Computed values

calcium vanadium oxide (CaVO3) in C2/c by r²SCAN → average volume per atom 13.0 Å3/atom
sodium manganese oxide (NaMn2O4) in P-1 by r2SCAN+U → formation energy per atom -1.98 eV atom⁻¹
lithium barium antimonide (Li3Ba2Sb4) in Ibam by HSE → computed E_gap 0.00 eV
lanthanum gold bromide (LaAu3Br6) in R-3 by GGA-PBE → average volume per atom 37.6 Å3/atom
KAsO2 in Pbcm by GGA-PBE → formation energy per atom -1.54 eV atom⁻¹
Ta2RhB2 in P4/mbm by GGA-PBE → average volume per atom 12.0 Å3/atom
Na2CuAlP2 in P-4m2 by HSE → computed E_gap 1.50 eV
TbRh3B2 in P6/mmm by GGA-PBE → formation energy per atom -0.71 eV atom⁻¹
BiRhTe in Pca21 by r²SCAN → net magnetic moment μ 0.00 μB/atom
BaPdF4 in Cmc21 by r2SCAN+rVV10 → largest atom-resolved magnetic moment 1.30 Bohr magnetons, magnetization 0.00 T, energy of the lowest non-ferromagnetic order relative to the ferromagnetic state -160 meV per magnetic atom
FeOF in P31m by r2SCAN+U → D_calc 4.63 g/cm³, formation energy with respect to competing phases 50 meV/atom [lab value: FeOF (rutile, P42/mnm): density = 4.55 g/cm³ (single crystal, X-ray density, X-ray cell)]
antiperovskite InNSc3 by r²SCAN → D_calc 4.95 g/cm³, formation energy with respect to competing phases -113 meV/atom, E_coh per atom 5.13 eV atom⁻¹, total density of states (TDOS) at E_F 0.47 per eV per atom
IrVO4 in P-421m by r²SCAN → largest atom-resolved magnetic moment 0.43 Bohr magnetons, magnetization 0.00 T, abs(P(E_F)) 97 %, energy of the lowest non-ferromagnetic order relative to the ferromagnetic state -32 meV per magnetic atom
clinopyroxene Ge2MnNaO6 by r2SCAN+rVV10 → largest atom-resolved magnetic moment 3.28 Bohr magnetons, magnetization 0.41 T, energy of the lowest non-ferromagnetic order relative to the ferromagnetic state 2 meV per magnetic atom [lab value: ordered moment = 1.92 μB (for Mn, 3 K, neutron powder diffraction)]
Ni2Si (dinickel silicide) in P-62m, spin-paired calculation by r²SCAN → formation energy per atom -0.53 eV atom⁻¹ [lab value: Ni2Si (Pnma): formation enthalpy = -33.6 kcal/mol (298 K)]
AsF3 (arsenic trifluoride) in Pna21 by r2SCAN+D4 → D_calc 3.53 g/cm³, formation energy with respect to competing phases -103 meV/atom
thorium hafnium antimonide (Th3HfSb5) in P63/mcm by r2SCAN+rVV10 → computed E_gap 0.00 eV
Ti2W4Ni3B6 in Immm by r²SCAN → D_calc 11.61 g/cm³, formation energy with respect to competing phases 23 meV/atom, E_coh per atom 6.76 eV atom⁻¹, total density of states (TDOS) at E_F 0.42 per eV per atom
Pr2O3 (praseodymium(III) oxide) in R-3c by HSE → formation energy per atom -3.34 eV atom⁻¹ [lab value: Pr2O3 (P-3m1): formation enthalpy = -1810 kJ/mol, or -3.751 eV/atom (powder, 298 K, solution calorimetry)]
AsIMg2 in R-3m by r²SCAN → net magnetic moment μ 0.00 μB/atom
magnesium zinc telluride (MgZn3Te4) in Pmn21 by HSE → computed E_gap 2.50 eV [lab value: MgZn3Te4 (alloy, F-43m): band gap = 2.4 eV (UV-vis-NIR transmittance)]
Ca(OH)2·H2O in Pmm2 by r2SCAN+D3 → D_calc 2.29 g/cm³, formation energy with respect to competing phases 149 meV/atom
hafnium copper phosphide (HfCu2P2) in P-3m1 by r²SCAN → shear modulus 72 GPa, E 184 GPa
Cs2O (cesium oxide) in Fm-3m by AFQMC on cohesion (against r2SCAN) → ΔE_coh (AFQMC − DFT) 0.08 eV atom⁻¹